DFT results

Within DFT-r2SCAN, TiNbCN (P4/mmm, #123) is found to have an a-axis lattice constant of 3.098 Å and a cell parameter along the c axis of 4.361 Å.
Within PBE+D3(BJ), SbGaSe2Te (R3m, #160) is found to have an a-axis lattice constant of 3.934 Å, a cell parameter along the c axis of 28.04 Å, a ρ of 6.323 g cm⁻³, a mean NN distance of 2.761 Å and an average interlayer distance d of 9.346 Å.
As measured, SiSe2 (Ibam) has a = 5.998 Å (structure determination, on the paper's own axes). Within PBE+D3(BJ), orthorhombic SiSe2 (Ibam, #72) is found to have an a-axis lattice constant of 5.861 Å, a cell length b of 9.485 Å and a cell parameter along the c axis of 5.840 Å.
Experiment gives Ir (Fm-3m) a = 3.839 Å (fcc, synthetic). Within DFT-PBE, fcc Ir (Fm-3m) is found to have an a-axis lattice constant of 3.873 Å.
A film, in (110) orientation, of SiO2 (thickness t ≈ 9 Å) was studied in DFT-PBEsol, where its a-axis lattice constant equals 2.693 Å, its cell length b equals 5.953 Å, its mean NN distance equals 1.739 Å and its thickness excluding van der Waals radii equals 8.255 Å.
Within DFT-PBE, Nb_W in W2MoSi6 (C222, #21) (x_Nb = 12.5%) is found to have an a-axis lattice constant of 4.635 Å, a cell length b of 8.046 Å, a cell parameter along the c axis of 6.614 Å, a mean distance between the dopant and its 10 nearest neighbours of 2.650 Å and a relative variation of the volume per atom of 0.579 %.
N substituting for C (site 5 of 6) in TaTi2Si3C6 (P3m1) (16.7% N) was studied in DFT-r2SCAN, where its a-axis lattice constant equals 3.185 Å, its cell parameter along the c axis equals 15.98 Å, its mean distance between the dopant and its 4 nearest neighbours equals 1.982 Å and its relative variation of the volume per atom equals -1.412 %.
Within DFT-r2SCAN, Sn substituting for As in PbAs2O6 (P-31m) (1 in 6) is found to have an a-axis lattice constant of 5.009 Å, a cell parameter along the c axis of 5.285 Å, a mean distance between the dopant and its 6 nearest neighbours of 2.058 Å and a relative variation of the volume per atom of 0.186 %.